## rhombohedral intermetallic MoIr (R-3m)
r2SCAN+rVV10 results
formation energy: -0.10 eV per atom

## NaBaLaTeO6 (F-43m)
DFT-r2SCAN results
formation energy: -2.41 eV per atom

## cubic AgWK2F6 (Fm-3m, No. 225)
DFT-PBEsol results
formation energy: -1.92 eV per atom

## trigonal SnZn<sub>3</sub>O<sub>4</sub> (tin zinc oxide) (P3m1)
DFT-PBEsol results
formation energy: -1.35 eV per atom

## monoclinic Ga<sub>5</sub>AlP<sub>4</sub>As<sub>2</sub> (Cm)
DFT-PBE results
remark: doubtful: it includes the strain energy of another functional's geometry
formation energy: -0.40 eV per atom

## SnMoSe4 (P2/m)
MACE-MPA-0 (machine-learned potential) results
remark: doubtful: it includes the strain energy of another functional's geometry
formation energy: -0.30 eV per atom

## tetragonal intermetallic NdMn<sub>2</sub>AlSn (P4/nmm)
DFT-PBE results
formation energy: -0.04 eV per atom

## rhombohedral TiSiC<sub>2</sub> (R3m)
optB88-vdW results
remark: doubtful: it includes the strain energy of another functional's geometry
formation energy: -0.21 eV per atom

## rhombohedral ScAlN<sub>2</sub> (scandium aluminum nitride) (R-3m)
DFT-r2SCAN results
remark: doubtful: it includes the strain energy of another functional's geometry
formation energy: -1.76 eV per atom

## cubic intermetallic MnCo<sub>2</sub> (Fd-3m)
PET-OMat-S (machine-learned potential) results
formation energy: 0.04 eV per atom

## α-cristobalite SiO<sub>2</sub>
DFT (LDA) results
remark: doubtful: it includes the strain energy of another functional's geometry
formation energy: -3.06 eV per atom
measured: formation enthalpy -908.3 kJ/mol (298 K)

## monoclinic Pb<sub>7</sub>SSe<sub>3</sub>Te<sub>3</sub> (Cm)
DFT-PBEsol results
formation energy: -0.45 eV per atom